Computed values

With PBE, we obtain for a fcc Cu(311) slab (thickness t = 14.0 Å) a density of states within about 0.2 eV of the Fermi level of 0.286 states/eV per atom.

Calculations on Pb2S3Sn in No. 139 with r²SCAN yield a theoretical band gap of 0.24 eV.

Calculations on an A-La2O3(0001) slab (thickness t = 18.5 Å) with PBE+D3(BJ) yield an electron affinity of 1.59 eV. In the lab, La2O3 (P-3m1) shows an electron affinity of 1.9 eV.

With SevenNet-0 (machine-learned potential), we obtain for bcc Fe a volume of 11.5 Å³ per atom. In experiments on it, the volume is 11.84 Å³/atom (diffraction).

With LDA, we obtain for a neutral Al vacancy in Cu2GaAlO4 in C2/m (under +2.4% of biaxial strain in the (10-10) plane, 32-atom cell) a net spin moment of the cell of 2.996 μB and a largest spin moment on one atom of 0.342 μB.

With PET-OMat-S (machine-learned potential), we obtain for Ti2NbN3 in I4/mmm a lowest optical phonon at the zone centre (negative if imaginary) of -119.8 cm⁻¹.

Calculations on an alpha-quartz GeO2(0001) slab (thickness t = 11.5 Å) with PW91 yield a surface energy of 0.60 J/m².

With rev-vdW-DF2, we obtain for ordered Sn0.125Ge0.625Si0.25 in No. 156 a density of states within about 0.4 eV of the Fermi level of 0.113 states/eV per atom.